First-principles data

Q: What does r2SCAN+D3(BJ) give for CdHg4SeTe4 [R3m, no. 160]?
A: The cell volume per atom is 34 A^3/atom.

Task: estimate the OFR2 result for TeO3 [R-3c].
Answer: cell volume per atom 12 A^3/atom
In the lab, it shows a volume of 11.35 Å³/atom (diffraction).

Q: What does PET-OMat-S (machine-learned potential) give for LaSc2Ga2 [I4/mmm, no. 139]?
A: The cell volume per atom is 24 A^3/atom.

Q: What does r2SCAN+D4 give for GaAl4N5 [Imm2]?
A: The formation enthalpy is -1.5 eV atom⁻¹.

Q: What does r2SCAN+D3(BJ) give for AlPGeS [P3m1] (on the lattice of AlPSiS)?
A: The theoretical VBM–CBM gap is 1.1 eV.

Task: estimate the DFT-HSE06 result for Ca4Fe [Pm-3m, no. 221] (in the unit cell of Ca4Pt).
Answer: lowest Γ-point phonon frequency excluding acoustic modes (imaginary reported as negative) 49.87 cm-1

Q: What does DFT-r2SCAN give for KNa2POS3 [Cm, no. 8] (external pressure of 0.5 GPa)?
A: The static relative permittivity is 7.

Q: What does HSE06+D3 give for Au2Al2Se3S [Pm, no. 6]?
A: The frequency of the highest optical mode at Γ in the computed cell is 472.1 cm-1 and the enthalpy of mixing ΔH_mix from the Pccm end members AuAlS2 and AuAlSe2 is 1.171 meV atom⁻¹.

Task: estimate the PBEsol0 result for HfPbO4 [I4_1md, no. 109].
Answer: cell volume per atom 13 A^3/atom

Task: estimate the DFT-r2SCAN result for TiCu2Zn [F-43m].
Answer: cell volume per atom 13 A^3/atom

Task: estimate the DFT-HSE06 result for Ca2TeH2 [I4/mmm, no. 139].
Answer: theoretical VBM–CBM gap 1.9 eV

Q: What does PET-OMat-S (machine-learned potential) give for Cd2HgZn3Te6 [P3m1, no. 156]?
A: The C44 is 14.41 GPa, the Poisson's ratio (Voigt–Reuss–Hill average) is 0.310, the longitudinal wave velocity of the polycrystalline aggregate is 3.167 km/s, the polycrystalline transverse sound velocity is 1.663 km/s and the elastic Debye temperature θ_D is 172.7 K.